Simulation summary

Task: estimate the r2SCAN meta-GGA result for orthorhombic PdMg₂La (No. 63).
Answer: volume 23.8 Å³/atom

Q: What does r2SCAN meta-GGA give for orthorhombic Be₃NbZr₃Si₃ (No. 38)?
A: The volume is 15.0 Å³/atom.

Q: What does rev-vdW-DF2 give for K2PtBr4 (P4/mmm)?
A: The volume is 33.0 Å³/atom.

Q: What does r2SCAN meta-GGA give for L12 Al₃Mg?
A: The volume is 17.2 Å³/atom.

Q: What does r²SCAN+rVV10 give for NaGaS2 (I4/mcm)?
A: The volume is 19.7 Å³/atom.

Task: estimate the r2SCAN meta-GGA result for Zr2Ta5In (P4/mmm).
Answer: volume 19.7 Å³/atom

Q: What does r2SCAN meta-GGA give for orthorhombic Sn₂ZrO₆ (No. 65)?
A: The volume is 12.4 Å³/atom.

Task: estimate the r²SCAN+D4 result for monoclinic titanium pyroarsenate (No. 5).
Answer: volume 12.6 Å³/atom
As measured, TiAs2O7 (C2/c) has a volume of 12.46 Å³/atom (298 K, diffraction).

Task: estimate the r2SCAN meta-GGA result for Ca3Ti2O7 (Cmc21).
Answer: volume 11.9 Å³/atom

Task: estimate the r2SCAN meta-GGA result for rhombohedral Li₂NaSb (No. 160).
Answer: volume 20.4 Å³/atom

Task: estimate the r²SCAN+rVV10 result for rhombohedral Pb₂SbCl (No. 166).
Answer: volume 31.2 Å³/atom

Q: What does r2SCAN meta-GGA give for Pr2ScRhO6 (Pmc21)?
A: The volume is 12.8 Å³/atom.

Q: What does r²SCAN+rVV10 give for Rb3H2(OH) (Cmc21)?
A: The volume is 20.6 Å³/atom.

Task: estimate the r²SCAN+rVV10 result for YAl2AsSe6 (P1).
Answer: volume 26.6 Å³/atom

Task: estimate the r2SCAN meta-GGA result for hexagonal ordered LaMg₁.₅Zn₀.₅ (No. 194).
Answer: volume 26.0 Å³/atom

Task: estimate the r²SCAN+rVV10 result for orthorhombic PdTl₂Se₂ (No. 63).
Answer: volume 26.5 Å³/atom